{"compound": "tetragonal AgAsCdS4", "space_group": "I-4, tetragonal", "system": "constrained to the AgZnAsS4 lattice", "method": "AM05", "computed lowest direct bandgap [eV]": 1.428}
{"compound": "rhombohedral GaIn4P2Sb3", "space_group": "R3m, rhombohedral", "system": "+1.6% (0001) biaxial strain", "method": "PBE0-1/3", "computed lowest direct bandgap [eV]": 1.023, "strain energy per atom [meV atom⁻¹]": 5.624, "avg. in-plane stress (+ = tension) [GPa]": 1.866}
{"compound": "stannite Cu2ZnSiTe4", "space_group": "I-42m", "method": "DD-RSH-CAM", "computed lowest direct bandgap [eV]": 1.276, "experiment": "band gap = 1.47 eV (stannite, 300 K, direct)"}
{"compound": "trigonal magnesium aluminum tin oxide (MgAl2SnO6)", "space_group": "P-3m1, trigonal", "system": "constrained to the MgGa2SnO6 lattice", "method": "SOGGA11", "computed lowest direct bandgap [eV]": 0.628}
{"compound": "tetragonal magnesium telluride (MgTe)", "space_group": "P42/mnm, tetragonal", "method": "HSE06", "computed lowest direct bandgap [eV]": 3.250, "experiment": "MgTe (F-43m): band gap = 3.5 eV (quoted in the Experimental column of Table 1)"}
{"compound": "rhombohedral As2Ga3InSb2", "space_group": "R3m, rhombohedral", "system": "constrained to the InAl3As2Sb2 lattice", "method": "TASK", "remark": "doubtful: the gap is so narrow that the bands may be crossed or inverted", "computed lowest direct bandgap [eV]": 0.127}
{"compound": "trigonal titanium zirconium selenide (TiZrSe4)", "space_group": "P-3m1, trigonal", "method": "HSE06+D3(BJ)", "remark": "doubtful: the gap is so narrow that the bands may be crossed or inverted", "computed lowest direct bandgap [eV]": 0.544}
{"compound": "hexagonal AlHNaSb", "space_group": "P63mc, hexagonal", "system": "constrained to the NaAlAsH lattice", "method": "GW (G0W0@HSE06)", "computed lowest direct bandgap [eV]": 3.795}
{"compound": "rutile O2Sn", "space_group": "P42/mnm, tetragonal", "system": "uniaxial strain ε = -1.5% along [110]", "method": "HSE06", "computed lowest direct bandgap [eV]": 2.887, "experiment": "unstrained O2Sn (rutile, P42/mnm): band gap = 3.62 eV (298 K)"}
{"compound": "trigonal magnesium mercury zinc sulfide (MgHg2Zn3S6)", "space_group": "P3m1, trigonal", "system": "pressure: 1 GPa", "method": "evGW0@r²SCAN", "computed lowest direct bandgap [eV]": 1.981}
{"compound": "cubic magnesium iron hydride (Mg2FeH6)", "space_group": "Fm-3m, cubic", "method": "LDA (VWN)", "computed lowest direct bandgap [eV]": 1.737}
{"compound": "tetragonal yttrium indium gallium nitride (YIn2GaN4)", "space_group": "P-42m, tetragonal", "method": "HSE06", "computed lowest direct bandgap [eV]": 2.025, "harmonic mean of the directional hole effective masses [m₀]": 1.089}
{"compound": "monoclinic BrClH2K4", "space_group": "P2/m, monoclinic", "method": "r²SCAN+D3(BJ)", "computed lowest direct bandgap [eV]": 4.298}
{"compound": "Ga3AlAs4", "space_group": "R3m", "method": "optB86b-vdW", "computed lowest direct bandgap [eV]": 0.621, "experiment": "Ga0.75Al0.25As (alloy, F-43m): band gap = 1.81 eV (film, 300 K, direct, reflectivity)"}
{"compound": "trigonal MoS5Se3W3", "space_group": "P3m1, trigonal", "system": "uniaxial strain ε = +0.8% along [11-20]", "method": "rVV10", "computed lowest direct bandgap [eV]": 1.038}
{"compound": "CsSiSe3", "space_group": "P-1", "method": "HSE06", "computed lowest direct bandgap [eV]": 2.529}
{"compound": "tetragonal beryllium osmium silicide (BeOsSi)", "space_group": "I4mm, tetragonal", "method": "HSE06", "computed lowest direct bandgap [eV]": 2.389}
{"compound": "Be2CdHgSe4", "space_group": "I-4", "method": "GLLB-SC", "computed lowest direct bandgap [eV]": 2.297}
{"compound": "Mg2GeO4", "space_group": "Fd-3m", "system": "+3.6% uniaxial strain along [001], other dimensions held", "method": "HSE06", "computed lowest direct bandgap [eV]": 4.916, "experiment": "Mg2GeO4 (spinel, Fd-3m): optical gap = 5.1 eV (film, spectroscopic ellipsometry)"}
{"compound": "BaMgPH", "space_group": "P63mc", "system": "-1% biaxial strain in the (0001) plane", "method": "r²SCAN", "computed lowest direct bandgap [eV]": 1.883}
{"compound": "tetragonal CGeSi2", "space_group": "I-42d, tetragonal", "method": "HSE06", "computed lowest direct bandgap [eV]": 1.169}
{"compound": "trigonal barium strontium niobium oxide (Ba3SrNb2O9)", "space_group": "P-3m1, trigonal", "system": "uniaxial [11-20] strain of +3%, laterally clamped", "method": "evGW0@r²SCAN", "computed lowest direct bandgap [eV]": 4.843}
{"compound": "orthorhombic CdSe4TeZn4", "space_group": "Imm2, orthorhombic", "system": "pressure: 1.5 GPa", "method": "HSE06", "computed lowest direct bandgap [eV]": 1.718}
{"compound": "tetragonal Cu2GeMgSe4", "space_group": "I-4, tetragonal", "method": "GGA-PBEsol", "remark": "doubtful: the gap is so narrow that the bands may be crossed or inverted", "computed lowest direct bandgap [eV]": 0.132}